GGA-PBEsol run on WAu2 [Immm] finished: cell volume per atom = 16.3 Å³ per atom
N12 run on Ti3Pd5 [P4/mmm] finished: cell volume per atom = 15.2 Å³ per atom
GGA-PBEsol run on BaCaBeSb2 [Cmc21], at 2 GPa finished: cell volume per atom = 27.6 Å³ per atom
HSEsol run on Pt2Si [I4/mmm] finished: cell volume per atom = 15.0 Å³ per atom [measured: volume = 15.49 Å³/atom (diffraction)]